Simulation summary

## CrSb$_2$Ti$_6$ (Amm2, orthorhombic), uniaxially strained by +2% along [001], zero transverse strain
MACE-MPA-0 (machine-learned potential) results
remark: doubtful: it relaxed to a cell whose proportions differ from the given one's by over 8%
ΔE vs. the undeformed cell: 3.620 meV per atom
uniaxial stress σ (positive in tension): 3.229 GPa

## AsMoSbTa (Imm2, orthorhombic)
optPBE-vdW results
mean atomic volume: 19.3 A^3/atom

## B$_2$Cl$_3$I$_3$ (P$\bar{6}$, hexagonal), external pressure of 1 GPa
PBEsol+D3(BJ) results
computed E$_{gap}$: 2.43 eV

## CH$_7$P$_7$O$_4$ (Pc, monoclinic), external pressure of 3 GPa
HSE06+D3(BJ) results
computed E$_{gap}$: 1.80 eV

## Ir4AgGa3 (P4/mmm)
PET-MAD-S 1.6 (machine-learned potential) results
elastic stiffness c44: 81.58 GPa
Voigt-Reuss-Hill Poisson ratio ν$_{VRH}$: 0.344
longitudinal sound speed in the polycrystalline material: 4.383 km/s
speed of sound (shear waves, polycrystal): 2.138 km/s
elastic Debye temperature θ$_D$: 294.9 K

## B$_7$NSb$_6$ (I$\bar{4}$m2, tetragonal)
PET-OMat-S (machine-learned potential) results
formation energy from the elements: 0.57 eV atom⁻¹

## orthorhombic FeSi$_2$
GGA-PBEsol results
CBM effective mass: 5.36 m0

## Pd$_8$W (I4/mmm, tetragonal), in the WRu$_8$ lattice
MACE-MPA-0 (machine-learned potential) results
elastic stiffness c44: 136.7 GPa
Voigt-Reuss-Hill Poisson ratio ν$_{VRH}$: 0.348
longitudinal sound speed in the polycrystalline material: 5.466 km/s
speed of sound (shear waves, polycrystal): 2.639 km/s
elastic Debye temperature θ$_D$: 364.0 K

## Ag$_2$Au$_5$Ni (I4/mmm, tetragonal)
SevenNet-0 (machine-learned potential) results
K$_0$: 123 GPa

## NiS$_4$Zr$_2$ (Cm, monoclinic), under uniaxial strain of -1.5% in the [010] direction
DFT-LDA results
computed E$_{gap}$: 0.00 eV

## brookite O$_2$Ti (Pbca, orthorhombic)
GGA-PBEsol results
mean atomic volume: 10.7 A^3/atom
experimental value: volume = 10.72 Å³/atom (diffraction)

## C$_6$Nb$_5$Ta (Amm2, orthorhombic)
GGA-PBEsol results
formation energy from the elements: -0.22 eV atom⁻¹

## C$_4$Cl$_3$CoGeO$_4$ (R3, rhombohedral), external pressure of 1 GPa
HSE06+D3(BJ) results
CBM effective mass: 2.01 m0

## CoMgSn (P4/nmm, tetragonal)
PET-OMat-S (machine-learned potential) results
shear modulus (VRH average): 32.44 GPa
Young's modulus (Voigt–Reuss–Hill average): 84.76 GPa
elastic stiffness c11: 127.7 GPa
elastic stiffness c12: 35.21 GPa
elastic stiffness c13: 46.54 GPa
elastic stiffness c33: 148.4 GPa

## MgCd3SeSTe2 (Cm)
HSE results
a: 14.63 Å
lattice constant b: 4.415 Å
c-axis lattice parameter: 7.646 Å
calculated density: 4.978 g/cm3
average nearest-neighbor distance: 2.635 Å
lattice angle β of the conventional cell: 100.6 deg

## Ag$_2$B$_2$S$_3$Se (C2, monoclinic), 54% unlike-species pairs, C2 ordering
HSE results
remark: doubtful: a label or description may not fit the structure that was computed
E − E(C2 order, 46% unlike pairs): -0.115 meV per atom

## InLa$_4$STe$_2$ (I4/mmm, tetragonal)
RPA@r2SCAN results
remark: doubtful: it includes the strain energy of another functional's geometry
formation energy from the elements: -1.51 eV atom⁻¹

## NaNbS$_2$ (P$\bar{6}$m2, hexagonal), biaxially strained by -2% in the (0001) plane
r2SCAN+D3(BJ) results
CBM effective mass: 0.51 m0

## quaternary Heusler CoFeGaMn (F$\bar{4}$3m, cubic), biaxially strained by +1.5% in the (001) plane
PBEsol+DMFT results
maximum PM-phase persistent d-shell moment: 3.033 μB
largest instantaneous d-electron local moment: 3.313 μB

## Cd$_4$SSe$_3$ (Pmm2, orthorhombic)
MACE-MPA-0 (machine-learned potential) results
K$_0$: 41 GPa

## CoPd (Pmma), -1.5% biaxial strain in the (001) plane
GGA-PBEsol results
longest center-to-vertex distance in the Co coordination polyhedron: 2.727 Å
out-of-plane strain ε$_⊥$ for the (001) orientation: 1.441 %

## C$_{12}$H$_4$F$_4$At$_2$O$_2$ (P$\bar{1}$, triclinic)
DFT-LDA results
m$_h$* (harmonic average over directions): 4.360 m0

## In2Ga4Te3S3 (Cm), +2.25% shear strain between [010] and [001]
r2SCAN+D3(BJ) results
computed E$_g$ (direct): 1.523 eV

## Ba$_2$O$_6$PbU (Fm$\bar{3}$m, cubic)
r²SCAN results
mean atomic volume: 18.0 A^3/atom